Simulation summary

Compound; Symmetry; Case; experimental value; Functional; Formation energy [eV atom⁻¹]
Rb3Ag3F13; C2/m; -; -; DFT (r2SCAN); -1.81
Na2Fe(O2)(PO4); P-1; -; -; r2SCAN+U; -1.93
LiCrPb6S2; P3m1; -; -; DFT (PBEsol); -0.37
Mg6Al2B6O5; R-3m; -; -; DFT (PBE); -1.35
AlOBr; P21/c; -; -; r2SCAN+D4; -2.38
URu2Si2; I4/mmm; -; -; DFT (r2SCAN); -0.83
MgCdS2; Pmc21; -; -; r2SCAN+rVV10; -1.22
ScCuGe; R3m; no spin; -; DFT (r2SCAN); -0.60
AlGeTe; P-3m1; -; -; r2SCAN+rVV10; -0.33
Rb2CuP3S9; P1; -; -; HSEsol; -0.61
PdO2; P63mc; -; -; optB86b-vdW; -0.49
LaMoO4Br; P-1; -; -; DFT (r2SCAN); -2.67
LiLaTe2; P3m1; -; -; DFT (PBE); -1.36
Y2InS4; Fd-3m; -; -; DFT (r2SCAN); -1.84
Li2MgSn; F-43m; -; -; DFT (r2SCAN); -0.40
BP4S3Br3; P21/m; -; -; r2SCAN+D4; -0.32
LaMn2NF4; I41/a; -; -; r2SCAN+U; -2.67
LiRh2In; Fm-3m; -; -; DFT (r2SCAN); -0.34
Rb2Na9LiO6; P-4m2; -; -; DFT (r2SCAN); -1.33
K2BaSnSe4; I-42m; -; -; DFT (r2SCAN); -1.39
AlMoO3; R32; -; -; r2SCAN+U; -2.61
BaZrO3; Imma; -; BaZrO3 (Pm-3m): formation enthalpy -1780 kJ/mol (298 K, Barin's thermochemical tables); r2SCAN+rVV10; -3.67
TiVO4; Imm2; -; -; r2SCAN+rVV10; -2.98
Lu5YCr2O12; P1; -; -; r2SCAN+U; -3.56